First-principles data

Task: estimate the DFT-PBEsol result for AlB2-type NbB$_{2}$ (4 GPa).
Answer: elastic Debye temperature 901.0 K
Measurements on NbB2 (P6/mmm) at ambient pressure find a Debye temperature of 720 K (300 K).

Task: estimate the DFT-PBEsol result for LiPN$_{2}$ (#122) (15 GPa) (remark: without LO-TO splitting).
Answer: highest zone-center phonon frequency 1081 cm-1

Q: What does DFT-PBEsol give for wurtzite SiC ((0001) in-plane biaxial strain of +3%)?
A: The lowest optical phonon at the zone centre (negative if imaginary) is 254.0 cm⁻¹, the mean electronic relative permittivity is 7.252, the long-wavelength refractive index (mean over directions) is 2.693 and the birefringence (extraordinary less ordinary index) is 0.021.
In experiments on unstrained SiC (2H, P63mc), the refractive index is 2.6686 (at 500 nm). In experiments on unstrained SiC (P63mc), the electronic permittivity is 6.51 (in the basal plane, long-wavelength limit of Cauchy fit to measured indices). In experiments on unstrained SiC (hexagonal (synthetic moissanite), P63mc), the size of the birefringence is 0.043 (single crystal, at 589 nm).

Q: What does WC give for galena (PbS) (#225)?
A: The volume is 26.1 Å³/atom.
In experiments on it, the volume is 26.06 Å³/atom (250 K, diffraction).

Q: What does DFT-PBEsol give for NiRuAl$_{2}$ (#123)?
A: The lowest optical phonon at the zone centre (negative if imaginary) is 166.9 cm⁻¹, the resistivity from phonons at 300 K (in the basal plane) is 8.915 μΩ cm, the resistivity from phonons at 300 K (along c) is 9.003 μΩ cm, the electron-phonon coupling constant λ is 0.199 and the electrons' mean free path at 300 K is 16.63 nm.

Task: estimate the PBEsol+D3(BJ) result for wurtzite ZnS (+3% (0001) biaxial strain, out-of-plane dimension fixed).
Answer: hole mass (harmonic mean over directions) 0.394 m_e, energy relative to the unstrained cell 18.98 meV/atom and mean in-plane stress, positive in tension 5.183 GPa
Experiment gives unstrained ZnS (P63mc) a hole mass of 0.49 m_e (in the basal plane, top).

Q: What does PET-OMat-S (machine-learned potential) give for Ru$_{3}$Al (#71)?
A: The formation energy is -0.14 eV/atom.

Q: What does DFT-PBEsol give for hexagonal diamond Si ((0001) in-plane biaxial strain of +1%)?
A: The elastic constant C33 is 205.1 GPa, the elastic constant C44 is 47.30 GPa, the energy relative to the unstrained cell is 2.770 meV/atom, the mean in-plane stress, positive in tension is 2.190 GPa, the Poisson's ratio (Hill average) is 0.220 and the longitudinal speed of sound in a polycrystal is 8.547 km/s.
Measurements on unstrained Si (Fd-3m) find a Poisson's ratio of 0.23 (polycrystal) and a longitudinal speed of sound of 9.04 km/s.

Task: estimate the PET-OMat-S (machine-learned potential) result for MgZnO$_{2}$ (#123) ((001) in-plane biaxial strain of +2.4%).
Answer: volume 10.2 Å³/atom

Q: What does HSE06@PBE give for MgO (Fm-3m)?
A: The computed band gap is 6.47 eV.
Measurements on MgO (Fm-3m) find a band gap of 7.67 eV (ground-state structure, not zinc-blende; at Γ).

Q: What does DFT (LDA) give for InGaN$_{2}$ (#122)?
A: The formation energy is -0.42 eV/atom.

Task: estimate the PET-MAD-S 1.6 (machine-learned potential) result for Sr2AsBr (R-3m).
Answer: bulk modulus 30 GPa

Task: estimate the PET-OMAD-S (machine-learned potential) result for CO2 (I-42d).
Answer: bulk modulus 146 GPa
In experiments on it, the bulk modulus is 136 GPa (V (partially collapsed β-cristobalite), EOS fit to 8-65 GPa data, XRD equation of state).

Task: estimate the PET-OMAD-S (machine-learned potential) result for LiRuAl2 (Fm-3m).
Answer: shear modulus (Hill average) 56.08 GPa, Young's modulus (Hill average) 145.2 GPa, elastic constant C11 150.8 GPa, elastic constant C12 101.1 GPa, elastic constant C44 95.82 GPa and Poisson's ratio (Hill average) 0.294

Task: estimate the MACE-MPA-0 (machine-learned potential) result for B2 MgSc (#221).
Answer: formation energy -0.04 eV/atom

Q: What does PET-OMat-S (machine-learned potential) give for Li$_{2}$CP$_{2}$ (#139)?
A: The lowest optical phonon at the zone centre (negative if imaginary) is 106.0 cm⁻¹.